Y$_{2}$ZnSnN$_{4}$ (space group Pm, monoclinic) by PET-OMAD-S (machine-learned potential) → G$_{VRH}$ 31.13 GPa, Hill-averaged Young's modulus 83.90 GPa, Poisson's ratio from the Hill-averaged bulk and shear moduli 0.347, longitudinal wave speed c$_{L}$ in a polycrystal 4.886 km/s, aggregate shear-wave velocity V$_{S}$ 2.362 km/s, elastic Debye temperature θ$_{D}$ 316.7 K
NaLa2O3H (space group Immm) by PBEsol → atomic volume 13.5 Å³/atom
ordered LiGa$_{1.5}$Al$_{0.5}$In (space group Immm, orthorhombic), constrained to the Zn$_{2}$Ga$_{3}$AlIn$_{2}$ lattice by r2SCAN → average nearest-neighbour interatomic distance 2.950 Å, average Li-site bond length (12 nearest neighbors) 2.970 Å
TiAgCo$_{2}$ (space group P4/mmm, tetragonal) by PBEsol+DMFT → largest persistent d-electron local moment in the paramagnet 0.418 μ_B, instantaneous d-shell moment (maximum over sites) 1.632 μ_B, quasiparticle mass renormalization 1.806
Rb$_{2}$PbF$_{2}$I$_{4}$ (space group I4/mmm, tetragonal) by HSE06 → electron band mass 0.45 m_e
NOFCl$_{2}$ (space group P2$_{1}$/c, monoclinic) by rev-vdW-DF2 → computed bandgap 1.42 eV
ZnWS$_{4}$ (space group P2/c, monoclinic) by PBEsol → atomic volume 20.4 Å³/atom
Pt$_{2}$Al (space group Pnma, orthorhombic), (100) biaxial strain, ε = +0.5% by r2SCAN → first-shell Al bond distance (max.) 2.918 Å, out-of-plane strain ε$_{⊥}$ for the (100) orientation -0.498 %
ordered AlP$_{0.6}$As$_{0.4}$ (space group C2, monoclinic) by r2SCAN+D3(BJ) (remark: doubtful: it includes the strain energy of another functional's geometry) → E$_{form}$ -0.68 eV atom⁻¹
Nb$_{3}$Mn (space group P4/nmm, tetragonal) by PBEsol (remark: not the ground state) → net spin moment 0.16 μB per atom
UCu$_{2}$P$_{2}$ (space group P$\bar{3}$m1, trigonal) by AM05 → density of states within about 0.2 eV of the Fermi energy 0.981 states/eV per atom, spin polarization near the Fermi level 98.24 %, max. atomic spin moment m$_{s}$ 1.890 μ_B; vs measured: ordered moment = 2 μB (for U)
Mg$_{2}$Au$_{3}$Ag$_{4}$ (space group C2/m, monoclinic), at 5 GPa by WC → density of states within about 0.2 eV of the Fermi energy 0.238 states/eV per atom
Nb6MoPd (space group Cmmm) by MACE-MPA-0 (machine-learned potential) → E$_{form}$ -0.11 eV atom⁻¹
Ba$_{2}$CoLiN (space group P4/mmm, tetragonal) by PET-OMat-S (machine-learned potential) → lowest zone-centre optic mode frequency (negative when imaginary) 48.68 1/cm
MgSn$_{2}$O$_{3}$ (space group C2/m, monoclinic), (001) biaxial strain, ε = -3% by HSE06+D3 → computed bandgap 2.10 eV
UFeAs$_{2}$ (space group P4/nmm, tetragonal) by LDA → net spin moment 0.00 μB per atom